Computed values

Task: estimate the MN15-L result for monoclinic ordered In₀.₅Ga₀.₅S (C2/c).
Answer: computed smallest valence-to-conduction band gap at the same k-point 1.191 eV

Task: estimate the HSE06 hybrid DFT result for orthorhombic CuAlSeTe (I2₁2₁2₁).
Answer: volume 25 Å³ per atom

Task: estimate the rVV10 result for VSeCl (C2/m).
Answer: DOS within ~0.2 eV of EF 0.533 states/eV per atom, spin polarization near the Fermi level -33.48 % and maximum atom-resolved spin moment 0.374 μ_B

Q: What does mBJ give for monoclinic Pb₃Sn₃Se₂Te₄ (C2/m) ((010)-plane biaxial strain: +3%, cell clamped out of plane)?
A: The computed smallest valence-to-conduction band gap at the same k-point is 0.686 eV.

Q: What does HSE06 hybrid DFT give for B5PAsSb3 (Imm2) (at 1 GPa)?
A: The a is 3.520 Å, the unit-cell edge length b is 3.522 Å, the c is 25.01 Å, the ρ is 5.625 g/cm3, the average nearest-neighbor distance is 2.141 Å and the average distance from the B site to its 4 nearest neighbors is 2.162 Å.

Q: What does DFT (PBEsol) give for rhombohedral Sn₂Zn₃O₅ (R3m) (remark: without LO-TO splitting)?
A: The highest optical phonon frequency at Γ is 526 cm⁻¹.

Q: What does r2SCAN meta-GGA give for monoclinic Pd₅Al (C2/m)?
A: The volume is 15 Å³ per atom.

Task: estimate the MACE-MPA-0 (machine-learned potential) result for orthorhombic BaSrAg₂Ga₆ (Amm2).
Answer: volume 23 Å³ per atom

Task: estimate the r2SCAN meta-GGA result for tetragonal BeCd₂HgTe₄ (I-42m).
Answer: E_form -0.4 eV per atom

Task: estimate the r2SCAN-L result for MnP-type WP (Pnma).
Answer: volume 15 Å³ per atom
Experiment gives it a volume of 14.39 Å³/atom (diffraction).

Task: estimate the PET-OMat-S (machine-learned potential) result for cubic NaCdIrH₆ (F-43m) (at a pressure of 2.5 GPa).
Answer: lowest optical-branch frequency at the BZ center (negative for an imaginary mode) 69.43 cm⁻¹

Task: estimate the HSE06+D3(BJ) result for AsSeCl (P3m1) (remark: doubtful: it includes the strain energy of another functional's geometry).
Answer: E_form -0.4 eV per atom

Q: What does DFT (PBEsol) give for cubic In₄P₃Bi (P-43m)?
A: The volume is 28 Å³ per atom.

Task: estimate the DFT (PBEsol) result for trigonal MgMoTeO₆ (P312).
Answer: ρ 5.351 g/cm3, average nearest-neighbor distance 1.981 Å, a 5.271 Å, c 4.434 Å and average distance from the Mo site to its 6 nearest neighbors 1.937 Å

Task: estimate the PET-OMat-S (machine-learned potential) result for tetragonal HfTiInAl (P4mm).
Answer: volume 19 Å³ per atom

Q: What does DFT (PBEsol) give for trigonal TaZrVN₃ (P3)?
A: The lowest optical-branch frequency at the BZ center (negative for an imaginary mode) is 151.5 cm⁻¹, the ab-plane electron-phonon resistivity at 300 K is 43.07 μΩ·cm, the phonon-limited resistivity along the c axis at 300 K is 47.58 μΩ·cm, the electron-phonon coupling constant λ is 0.374 and the electron mean free path at 300 K is 6.195 nm.